We ran HSE on MgHg2S3 [Cc] (remark: without LO-TO splitting) and found that its maximum zone-center phonon frequency (no LO-TO splitting) is 342 cm⁻¹.
When AlGeTe3 [#162] is calculated with rVV10 (remark: without LO-TO splitting), the maximum zone-center phonon frequency (no LO-TO splitting) is 266 cm⁻¹.
When Sn3S5Se [#157] (-1.5% (0001) biaxial strain) is calculated with rVV10 (remark: without LO-TO splitting), the maximum zone-center phonon frequency (no LO-TO splitting) is 314 cm⁻¹.
We ran HSE on Tl3H2F [Immm] (at 1.5 GPa) (remark: without LO-TO splitting) and found that its maximum zone-center phonon frequency (no LO-TO splitting) is 489 cm⁻¹.
We ran SevenNet-0 (machine-learned potential) on CsRbAlInO4 [P2/m] (remark: without LO-TO splitting) and found that its maximum zone-center phonon frequency (no LO-TO splitting) is 485 cm⁻¹.
We ran vdW-DF3-opt1 on Cs2NaSbSe4 [#121] (remark: without LO-TO splitting) and found that its maximum zone-center phonon frequency (no LO-TO splitting) is 237 cm⁻¹.
We ran GGA-PBEsol on Nb2S5 [#15] (remark: without LO-TO splitting) and found that its maximum zone-center phonon frequency (no LO-TO splitting) is 440 cm⁻¹.
We ran r²SCAN on Al2NP [#31] (+2% (001) biaxial strain) (remark: without LO-TO splitting) and found that its maximum zone-center phonon frequency (no LO-TO splitting) is 613 cm⁻¹.
When ZrRuAl2 [#216] is calculated with DFT-LDA (remark: without LO-TO splitting), the maximum zone-center phonon frequency (no LO-TO splitting) is 347 cm⁻¹.
Experimentally, unstrained SnO2 (rutile, P42/mnm) has a highest zone-centre phonon of 779.5 cm⁻¹ (powder, 80 K, Raman spectroscopy). We ran r²SCAN on tin dioxide [#61] (+0.5% (001) biaxial strain) (remark: without LO-TO splitting) and found that its maximum zone-center phonon frequency (no LO-TO splitting) is 731 cm⁻¹.
When HfZrSe2Te2 [C2/m] (-2.4% biaxial strain in the (100) plane, other dimensions held) is calculated with r2SCAN+D3(BJ) (remark: without LO-TO splitting), the maximum zone-center phonon frequency (no LO-TO splitting) is 241 cm⁻¹.
When Ti2TaSi6 [#21] is calculated with GGA-PBEsol (remark: without LO-TO splitting), the maximum zone-center phonon frequency (no LO-TO splitting) is 407 cm⁻¹.
We ran HSE on In4P3As [#156] (+2.4% uniaxial deformation along [0001], cell otherwise fixed) (remark: without LO-TO splitting) and found that its maximum zone-center phonon frequency (no LO-TO splitting) is 324 cm⁻¹.
When SrLa2Cu [#99] is calculated with GGA-PBEsol (remark: without LO-TO splitting), the maximum zone-center phonon frequency (no LO-TO splitting) is 117 cm⁻¹.
We ran r2SCAN+D3(BJ) on Y5C [#166] (remark: without LO-TO splitting) and found that its maximum zone-center phonon frequency (no LO-TO splitting) is 418 cm⁻¹.
We ran r2SCAN+D3(BJ) on WSTe [#160] (+2% (0001) biaxial strain) (remark: without LO-TO splitting) and found that its maximum zone-center phonon frequency (no LO-TO splitting) is 396 cm⁻¹.
We ran HSE on CuSnPTe [R3m] (remark: without LO-TO splitting) and found that its maximum zone-center phonon frequency (no LO-TO splitting) is 329 cm⁻¹.
When Mg4PbSiO8 [#156] is calculated with PET-OMAD-S+D3(BJ) (machine-learned potential) (remark: without LO-TO splitting), the maximum zone-center phonon frequency (no LO-TO splitting) is 886 cm⁻¹.
When Pb2TeCl2 [#166] is calculated with optB88-vdW (remark: without LO-TO splitting), the maximum zone-center phonon frequency (no LO-TO splitting) is 168 cm⁻¹.
We ran PET-OMat-S (machine-learned potential) on MgPdGa [#187] (remark: without LO-TO splitting) and found that its maximum zone-center phonon frequency (no LO-TO splitting) is 227 cm⁻¹.
When calcium indate [#63] (+1.5% (100) biaxial strain) is calculated with GGA-PBEsol (remark: without LO-TO splitting), the maximum zone-center phonon frequency (no LO-TO splitting) is 583 cm⁻¹.
We ran r²SCAN on Ca4N2ClI [#187] (-3% axial strain in the [11-20] direction) (remark: without LO-TO splitting) and found that its maximum zone-center phonon frequency (no LO-TO splitting) is 508 cm⁻¹.
When Mn2C [#140] is calculated with HSE (remark: doubtful: it relaxed to a cell whose proportions differ from the given one's by over 8%; without LO-TO splitting), the maximum zone-center phonon frequency (no LO-TO splitting) is 510 cm⁻¹.
We ran GGA-PBEsol on In2SnS [I-42d] (+1.5% biaxial strain in the (001) plane, other dimensions held) (remark: without LO-TO splitting) and found that its maximum zone-center phonon frequency (no LO-TO splitting) is 214 cm⁻¹.